DFT results

Within DFT (PBE), beta-tin elemental silicon (ε_biax = +2% in the (001) plane) is found to have an atomic volume of 15.7 A^3/atom. As measured, unstrained Si (Fd-3m) has a volume of 20.02 Å³/atom (300 K, diffraction).
Within DFT (PBEsol), a two-dimensional crystal of CaH2O2 (remark: without LO-TO splitting) is found to have a highest optical phonon frequency at Γ of 3787 1/cm.